First-principles data

Within MACE-MPA-0 (machine-learned potential), LiYPtSi [#216] is found to have a longitudinal speed of sound in a polycrystal of 4.498 km/s, a transverse speed of sound in a polycrystal of 2.077 km/s and an elastic Debye temperature of 271.7 K.
Within HSE, NiCoS2 [#166] is found to have an energy of formation of -0.43 eV per atom.
Co2SnPb3 [#42] was studied in DFT-LDA, where its volume equals 18.8 Å³ per atom.
YAgO2 [#12] was studied in MACE-MPA-0 (machine-learned potential), where its volume equals 17.2 Å³ per atom.
Within r²SCAN, silica [#14] ((100)-plane biaxial strain: +0.75%) is found to have an energy relative to the unstrained cell of -0.397 meV/atom and a mean in-plane stress, positive in tension of 0.478 GPa.
MoPt5 [#189] was studied in r²SCAN, where its resistivity from phonons at 300 K (in the basal plane) equals 43.77 μΩ cm, its resistivity from phonons at 300 K (along c) equals 93.22 μΩ cm, its electron-phonon coupling constant λ equals 0.654 and its electrons' mean free path at 300 K equals 2.029 nm.
silicon [#206] ((001)-plane biaxial strain: -2.4%) was studied in Stillinger-Weber (force field), where its energy relative to the unstrained cell equals 5.741 meV/atom and its mean in-plane stress, positive in tension equals -2.180 GPa.
Na2MoBr6 [#148] (under uniaxial strain of -1.5% in the [11-20] direction) was studied in rVV10, where its volume equals 28.3 Å³ per atom.
Within r²SCAN, Ga3AlSeTe5 [Cm] is found to have a mean distance from Te to its 2 nearest neighbours of 2.643 Å.
Within HSE, Pt3Au [#65] is found to have a density of states within about 0.2 eV of the Fermi level of 0.749 states/eV per atom.
Hf3ZrCN3 [#221] ((110)-plane biaxial strain: -0.8%) was studied in rMS-RPBEl, where its density of states within about 0.2 eV of the Fermi level equals 0.268 states/eV per atom.
cinnabar cadmium telluride (+2.4% equibiaxial strain in (10-10), other strain components zero) was studied in GGA-PBEsol, where its mean distance to the nearest neighbour equals 2.877 Å, its shortest distance from Cd to its first shell of neighbours equals 2.876 Å and its longest distance from Cd to its first shell of neighbours equals 2.892 Å.
Within GGA-PBEsol, NiTeSe [#156] is found to have a volume of 19.4 Å³ per atom.
K2H6PbO6 [#148] was studied in HSE, where its theoretical smallest direct gap equals 3.792 eV.
Within GFN1-xTB (tight binding), Ga3BP4 [#115] is found to have a lowest optical phonon at the zone centre (negative if imaginary) of 73.85 cm⁻¹.
SnPtS2Se2 [C2/m] (+1.6% uniaxial strain along [001], other dimensions held) was studied in HSE06+D3(BJ), where its theoretical smallest direct gap equals 1.680 eV, its energy relative to the unstrained cell equals 2.714 meV/atom and its uniaxial stress, positive in tension equals 2.472 GPa.
Within MACE-MPA-0 (machine-learned potential), BaBi2Al2O7 [#155] ((0001)-plane biaxial strain: -0.75%) is found to have an energy relative to the unstrained cell of 0.814 meV/atom and a mean in-plane stress, positive in tension of -0.933 GPa.
YAgIn5 [#123] was studied in HSE, where its density of states within about 0.2 eV of the Fermi level equals 0.339 states/eV per atom.
Within r²SCAN, GaAl2BP4 [Pmm2] is found to have a volume of 18.0 Å³ per atom.
wurtzite zinc telluride [#186] (at 0.5 gigapascals) was studied in HSEsol, where its theoretical smallest direct gap equals 2.176 eV. Experiment gives ZnTe (P63mc) a band gap of 2.3 eV (nanostructure, micro-photoluminescence of single nanowires at room temperature).
WIr4Al3 [#123] was studied in r²SCAN, where its density of states within about 0.2 eV of the Fermi level equals 0.229 states/eV per atom.
Within GGA-PBEsol, In2GaAlSb4 [#25] is found to have an energy of formation of -0.07 eV per atom.
Ag2Cd2In2TeSe5 [#1] was studied in HSE, where its theoretical band gap equals 0.76 eV.
PdPtSn2S8 [P-1] (+3.6% biaxial strain in the (100) plane) was studied in rVV10 (remark: without LO-TO splitting), where its top optical phonon equals 305 cm⁻¹.
SrMgBeN2 [#107] was studied in SCAN+rVV10, where its mean electron mass equals 0.21 electron masses.
Rb2AgIrCl6 [#87] was studied in HSE (remark: doubtful), where its hole mass (harmonic mean over directions) equals 2.695 m_e.
Within GGA-PBEsol, kotulskite (palladium monotelluride) [#194] ((10-10)-plane biaxial strain: -1.2%) is found to have a lowest optical phonon at the zone centre (negative if imaginary) of 69.42 cm⁻¹, an electron-phonon coupling constant λ of 0.739 and an electrons' mean free path at 300 K of 5.213 nm. When unstrained PdTe (P63/mmc) is measured, the electron–phonon coupling constant is 0.7 (polycrystal, by McMillan's formula, McMillan formula from Tc and a Debye temperature of 200 K).
AuInTe4 [#12] ((001)-plane biaxial strain: -1.5%) was studied in r²SCAN, where its density of states within about 0.2 eV of the Fermi level equals 0.385 states/eV per atom, its energy relative to the unstrained cell equals 2.881 meV/atom and its mean in-plane stress, positive in tension equals -1.027 GPa.
Within HSE12, NiAl2S4 [#12] is found to have a largest spin moment on one atom of 1.584 μB.
HfNi5 [Cmmm] was studied in r²SCAN, where its energy of formation equals -0.25 eV per atom.
Within r²SCAN, Hf3VPt4 [I4mm] is found to have an energy of formation of -0.79 eV per atom.
RbKAuAs [#11] was studied in HSE, where its volume equals 31.9 Å³ per atom.